Formula	Symmetry	System	Theory	Remark	Result	experiment
RuTa	P4/mmm	-	r2SCAN meta-GGA	-	V/N 15.7 Å³/atom	volume = 15.79 Å³/atom (diffraction)
Zr2GaBi2Sb	P-4m2	-	r2SCAN meta-GGA	-	V/N 23.7 Å³/atom	-
SnSr3I2	Immm	-	r2SCAN+rVV10	-	density 4.42 g/cm³; ΔE vs. competing phases 14 meV atom⁻¹; E_coh 3.38 eV/atom	-
MgCaTe2	R-3m	-	an optimally tuned hybrid (PBE-based, with a spin-orbit correction)	-	calculated lowest direct band gap minus fundamental band gap from the optimally tuned hybrid 0.90 eV	-
Ti2HfN3	C2/m	-	r2SCAN meta-GGA	-	E_form -1.90 eV/atom	-
SrYPd2	Pmmn	-	r2SCAN meta-GGA	-	density 6.49 g/cm³; ΔE vs. competing phases 13 meV atom⁻¹; E_coh 4.29 eV/atom; density of states at the Fermi level 0.51 per eV per atom	-
Ag2S	Pn-3m	-	r2SCAN+rVV10	-	calculated bandgap energy 1.93 eV	Ag2S (P21/c): band gap = 0.92 eV (powder, diffuse reflectance spectroscopy)
In9Cd5Ni21Sb7	P3	-	r2SCAN meta-GGA	-	V/N 15.4 Å³/atom	-
Sn2Ni3Sb(001)	Immm	-	the study of adsorption in HSE06 (starting from r2SCAN's structures)	on one of two sides that nearly tie	ΔE_H* (HSE06) -0.26 eV	-
TeO3	P63/mmc	-	r2SCAN meta-GGA	-	V/N 14.7 Å³/atom	TeO3 (R-3c): volume = 11.27 Å³/atom (diffraction)
Li2InGaSi2Te2Se6	P1	-	HSE06 hybrid DFT	-	calculated E_g (direct) 3.07 eV; calculated band gap with SOC 2.97 eV	-
Rh2ZrMg	Fm-3m	-	r2SCAN meta-GGA	-	bulk modulus 163 GPa	-
Mo3Ge2Si4	P4/nmm	-	r2SCAN meta-GGA	-	magnetic moment 0.00 Bohr magnetons per atom	-
MnTb7Br12	R-3	-	r2SCAN+rVV10	-	density 5.74 g/cm³; ΔE vs. competing phases 23 meV atom⁻¹	-
HfSrTeO6	P312	-	r2SCAN meta-GGA	-	density 6.12 g/cm³; ΔE vs. competing phases 14 meV atom⁻¹; E_coh 5.61 eV/atom	-
V3Zr2ScN3	Pmmn	-	r2SCAN meta-GGA	-	bulk modulus 219 GPa	-
blossite (V2Cu2O7)	-	(100) slab	r2SCAN meta-GGA	-	surface energy γ 0.52 J/m2	-
Sn4Pd2CdCaO12	Pmmm	-	r2SCAN+rVV10	-	bulk modulus 183 GPa	-
HfY4N5	P63/mmc	-	a learned potential, on a structure that the potential relaxed and DFT didn't	-	volume after relaxation with a machine-learning interatomic potential instead of DFT 13.81 Å³/atom; E_f (MLIP energy and geometry, not DFT-relaxed) -1.858 eV/atom; ΔE_MLIP vs. competing phases (MLIP-relaxed, not DFT-relaxed) 95 meV atom⁻¹	-
GaSe	P-3m1	-	r2SCAN+rVV10	-	density 5.01 g/cm³; ΔE vs. competing phases 6 meV atom⁻¹; E_coh 3.53 eV/atom	GaSe (hexagonal): density = 5.03 g/cm³ (300 K)
BaSc21B24Sb6N6	P-62m	-	DFT (PBEsol)	-	density 4.67 g/cm³; ΔE vs. competing phases 39 meV atom⁻¹; density of states at the Fermi level 0.30 per eV per atom	-
Al5Pd2(001)	I4/mmm	-	DFT (PBEsol)	-	work function 4.53 eV	-
Pt7NbB	P4/mcc	-	r2SCAN+rVV10	-	density 18.26 g/cm³; ΔE vs. competing phases 188 meV atom⁻¹; E_coh 6.48 eV/atom; density of states at the Fermi level 0.64 per eV per atom	-
Sn6Ni6Li5Na	P21/m	-	r2SCAN meta-GGA	-	magnetic moment 0.00 Bohr magnetons per atom	-